| compound | symmetry | system | theory | remark | result | measured |
|---|---|---|---|---|---|---|
| Ti3Sn | Pm-3m, cubic | - | SCAN | - | volume per atom 18 Å3/atom | - |
| C10H8ClP3 | P-1, triclinic | - | rVV10 | without LO-TO splitting | highest phonon wavenumber at q = 0 (without LO–TO splitting) 3133 cm-1 | - |
| SrPb2Hf3O9 | Cmmm, orthorhombic | - | HSE06 | - | enthalpy of formation -2.9 eV atom⁻¹ | - |
| KHg4Bi3 | P4/mmm, tetragonal | biaxially strained by -1.5% in the (001) plane | r2SCAN | - | volume per atom 32 Å3/atom | - |
| BTe | P-3m1, trigonal | in the BSe lattice | HSE06+D3(BJ) | - | calculated E_g (direct) 3.068 eV | - |
| cadmium diphosphide (CdP2) | Pna2_1, orthorhombic | - | r2SCAN | - | volume per atom 23 Å3/atom | volume = 23.07 Å³/atom (diffraction) |
| antimony trioxide (Sb2O3) | R-3c, rhombohedral | - | r2SCAN | - | enthalpy of formation -1.3 eV atom⁻¹ | Sb4O6 (solid I): formation enthalpy = -1417.1 kJ/mol (298 K) |
| TaSn4S7Se3 | P3m1, trigonal | - | vdW-DF | doubtful: it includes the strain energy of another functional's geometry | enthalpy of formation -0.4 eV atom⁻¹ | - |
| YZnIn | C2/m | - | PET-OMAD-S (machine-learned potential) | without LO-TO splitting | highest phonon wavenumber at q = 0 (without LO–TO splitting) 198 cm-1 | - |
| FeCo2Cd | P4/mmm, tetragonal | - | PBEsol | - | theoretical density 9.345 g/cc; mean nearest-neighbour (NN) spacing 2.584 Å; cell length a 3.823 Å; c-axis lattice parameter 3.478 Å; mean bond length between the Cd site and its 14 nearest neighbours 2.746 Å | - |
| Hf3RuRh2 | P4/mmm | at 4 GPa | PET-OMat-S (machine-learned potential) | - | volume per atom 17 Å3/atom | - |
| Sc8SeS5Te6 | Pm | - | vdW-DF-cx | doubtful: it includes the strain energy of another functional's geometry | enthalpy of formation -1.7 eV atom⁻¹ | - |
| BeMg2SeTe2 | Imm2, orthorhombic | biaxially strained by +1.2% in the (010) plane | HSE06 | - | d_max from Te to its first coordination shell 2.440 Å; lattice strain perpendicular to the (010) planes -0.835 % | - |
| Sc10Sb3P5Te2 | Amm2, orthorhombic | - | r2SCAN-L | doubtful: it includes the strain energy of another functional's geometry | enthalpy of formation -1.3 eV atom⁻¹ | - |
| Lu4CGa2 | I4/mmm | - | r2SCAN+D3(BJ)-ATM | - | DOS within ~0.2 eV of E_F 0.291 states/eV per atom | - |
| zincblende cobalt mononitride | - | biaxially strained by -2% in the (110) plane | rSCAN | - | DOS within ~0.2 eV of E_F 0.700 states/eV per atom; average band velocity magnitude at E_F 4.989 10⁵ m/s | - |